Simulation summary

When YTh2Si2(111) (space group P4/mbm) is calculated with r²SCAN, the surface formation energy is 1.41 J m⁻².

When O3-NaScO2 (space group R-3m) (type: chalcopyrite) is calculated with revTPSS, the energy of the chalcopyrite polymorph relative to this structure is 202 meV per atom.

When CdIn2GeN4 (space group I-42m) is calculated with r²SCAN, the calculated E_gap is 0.45 eV.

We ran r²SCAN on chalcopyrite BeGeP2(213) (remark: may be polar) and found that its surface formation energy is 1.29 J m⁻².

In experiments on KO2 (I4/mmm), the volume is 18.16 Å³/atom (diffraction). When potassium superoxide (space group Immm) is calculated with r²SCAN, the average volume per atom is 16.8 A^3/atom.

When NaLiFe2Sn4O12 (space group C2) is calculated with r²SCAN+U, the bulk modulus B_0 is 80 GPa.

When trivanadium heptoxide (space group C2/c) is calculated with r²SCAN+U (remark: not an altermagnet), the current spin polarization P (maximized over direction) is 0.00 %, the maximum altermagnetic spin splitting is 0.00 eV and the mean altermagnetic spin-splitting energy ⟨ΔE⟩ is 0.000 eV.

When NbNiAl (space group Imma) is calculated with r²SCAN, the E_f is -0.50 eV per atom.

When Er2Cu(SO4)2(TeO3)2 (space group P-1) is calculated with r²SCAN+U, the E_f is -2.10 eV per atom.

We ran r²SCAN+DMFT at 600 K on Ni5(SeO3)4Br2 (space group P-1) and found that its relative DMFT spectral weight of the magnetic ions at the poorer gap edge (taken as 0 for no gap or a gap set by a wide band) is 47 %.

Experiment gives Ti2CN (alloy, Fm-3m) a Young's modulus of 430 GPa (sound velocity). We ran r²SCAN on Ti2CN (space group P4/mmm) and found that its elastic shear modulus is 214 GPa and its Young's modulus is 513 GPa.

We ran r²SCAN on NaP5(201) (space group Pnma) and found that its surface formation energy is 0.49 J m⁻².

We ran r²SCAN+rVV10 on Sc3SiTe2(131) (space group C2/m) and found that its surface formation energy is 0.73 J m⁻².

When Hg3AsBr3 (space group P-3m1) is calculated with r²SCAN+rVV10, the ρ_calc is 7.32 g/cm3, the formation energy ΔE_cp relative to the most competing phases is 25 meV per atom and the cohesive energy E_c is 1.79 eV per atom.

We ran r²SCAN on HfZrC(011) (space group Imma) and found that its surface formation energy is 2.39 J m⁻².

We ran r²SCAN on Al5Si(110) (space group Cmmm) and found that its surface formation energy is 0.95 J m⁻².